First-principles data

formula & symmetry & functional & remark & result & experimental value \\
\hline
Cd4SSe2Te & P4mm & LDA & - & volume 23 Å³ per atom & - \\
Fe3Ga & Immm & r2SCAN & - & volume 12 Å³ per atom & Fe3Ga (Pm-3m): volume 12.67 Å³/atom (diffraction) \\
HgBeC$_4$N$_4$S$_4$ & I$\bar{4}$, no. 82 & AM05+U & - & computed E$_{gap}$ 2.6 eV & - \\
TaRhCo$_4$ & F$\bar{4}$3m, no. 216 & r2SCAN & doubtful & polycrystalline longitudinal elastic wave velocity v$_l$ 5.434 km/s; polycrystalline transverse sound velocity 2.687 km/s; Debye temperature from elastic wave velocities 388.9 K & - \\